Calculated properties

Within MACE-MPA-0 (machine-learned potential), MnTe (P63/mmc) (at 1 GPa) is found to have a volume of 23.2 Å³ per atom. As measured, MnTe (P63/mmc) at ambient pressure has a volume of 25.08 Å³/atom (diffraction).

ordered ZnS$_{0.25}$Se$_{0.5}$Te$_{0.25}$ (P3m1, No. 156) was studied in DFT (r2SCAN), where its calculated smallest direct gap equals 0.888 eV.

Within PBEsol+D3, ordered InSe$_{0.75}$S$_{0.25}$ (P3m1, No. 156) is found to have a calculated band gap of 0.28 eV.

Within PET-MAD-S 1.6 (machine-learned potential), ordered Si$_{0.5}$Sn$_{0.5}$ (R-3m, No. 166) is found to have an elastic constant C44 of 28.41 GPa.